Calculated properties

With r2SCAN, we obtain for cubic Cl$_6$K$_2$Re (remark: not the ground state) a mean atomic volume of 27 Å3/atom. Experiment gives Cl6K2Re (Fm-3m) a volume of 26.64 Å³/atom (diffraction).
With PBE+U, we obtain for Ag$_2$CrF$_7$Zn [Imma] a cell length a of 7.436 Å, a lattice parameter b of 10.59 Å and a c of 7.868 Å. In experiments on Ag2CrF7Zn (Imma), a = 7.316, b = 10.362, c = 7.688 Å (powder, on the paper's own axes).
Calculations on N$_2$NbRu [I4$_1$/amd] with MACE-MPA-0 (machine-learned potential) yield a mean atomic volume of 10 Å3/atom.
Calculations on zinc-blende InP [F-43m] (-3% biaxial strain in the (001) plane) with Vashishta (force field) yield a mean atomic volume of 25 Å3/atom. Experiment gives unstrained InP (F-43m) a volume of 25.27 Å³/atom (diffraction).
Calculations on InGa3O6 [R-3] (R-3 order with 50% unlike pairs) with GFN1-xTB (tight binding) yield a mean atomic volume of 11 Å3/atom.
With LDA, we obtain for α-Sn an incompressibility of 46 GPa. In the lab, it shows a bulk modulus of 42.5 GPa (semiconducting form).
Calculations on ordered Cd$_{0.5}$Hg$_{0.5}$S [P3m1] ((10$\bar{1}$0) in-plane biaxial strain of +2.4%) with r2SCAN yield a strain energy of 6.695 meV/atom and a mean in-plane normal stress in the tension-positive convention of 1.817 GPa.
With PBE, we obtain for CuGa$_2$InO$_4$ [P$\bar{6}$m2] (remark: without LO-TO splitting) a maximum zone-center phonon frequency (no LO-TO splitting) of 681 cm-1.